Calculated properties

Cu2ZnSiS4 (Pmn21)
functional: PET-OMat-S (machine-learned potential)
cell volume per atom: 18 Å³/atom
lab value: volume 18.26 Å³/atom (296 K, diffraction)

LiNa2CuSe2 (P-6m2, #187), +1% biaxial strain in the (0001) plane
functional: PBEsol
wavenumber of the lowest-lying optical phonon at the Brillouin zone centre (negative if imaginary): 65.56 cm^-1

AuAg2Sn (Amm2, #38)
functional: MACE-MPA-0 (machine-learned potential)
K0: 70 GPa

La2PdPtSi4 (Amm2, #38)
functional: MACE-MPA-0 (machine-learned potential)
remark: without LO-TO splitting
highest optical phonon frequency at Γ: 343 cm^-1

Cs2NaMnF6 (Fm-3m, #225)
functional: r2SCAN
DOS near EF (about ±0.2 eV): 0.503 states/eV per atom
spin polarization P close to the Fermi level: 100 %
maximum local spin moment: 3.747 μ_B

Mg2PBr (R3m, #160)
functional: PBEsol+D3(BJ)
cell volume per atom: 26 Å³/atom

Cr3Se4 (C2/m, #12), spins ferromagnetic
functional: PBEsol
cell volume per atom: 19 Å³/atom

SnGeSTe (R3m, #160), +2.25% shear strain between [1-100] and [0001]
functional: rev-vdW-DF2
remark: doubtful: the gap is so narrow that the bands may be inverted
orientationally averaged effective hole mass (harmonic average): 0.113 m0

YLuAl2O6 (I-42m, #121)
functional: rVV10+U
cell volume per atom: 10 Å³/atom

Cu2InAlO4 (P2/m, #10)
functional: MACE-MPA-0 (machine-learned potential)
cell volume per atom: 12 Å³/atom

MnTe2 (manganese ditelluride) (P63/mmc, #194)
functional: r2SCAN
calculated band gap: 0.0 eV

Sc2Al2As3N (I4/mmm)
functional: r2SCAN
enthalpy of formation: -0.9 eV/atom

CuSbF4 (R-3m, #166)
functional: SevenNet-0 (machine-learned potential)
elastic stiffness coefficient c11: 126.7 GPa
elastic stiffness coefficient c12: 85.80 GPa
elastic stiffness coefficient c13: 59.70 GPa
elastic stiffness coefficient c33: 101.8 GPa
elastic stiffness coefficient c44: 2.68 GPa

AuCuSn2 (Imm2, #44), -1% biaxial strain in the (010) plane
functional: PBEsol
longest Au–neighbour distance in the first coordination sphere: 2.894 angstrom
ε⊥ (normal to the (010) plane): 0.770 %

Heusler LiIrGa2
functional: rSCAN
DOS near EF (about ±0.2 eV): 0.356 states/eV per atom
mean Fermi speed: 8.732 10⁵ m/s

Heusler FeCo2In (Fm-3m, #225), +2% uniaxial strain along [111]
functional: PBEsol
a: 5.900 angstrom
ρ: 9.334 g/cc
mean nearest-neighbour distance: 2.537 angstrom
shortest In–neighbor distance in the first coordination shell: 2.548 angstrom
longest In–neighbour distance in the first coordination sphere: 2.576 angstrom
⟨ε⊥⟩: -0.558 %
lab value: unstrained FeCo2In (Fm-3m): a = 5.716 Å (diffraction)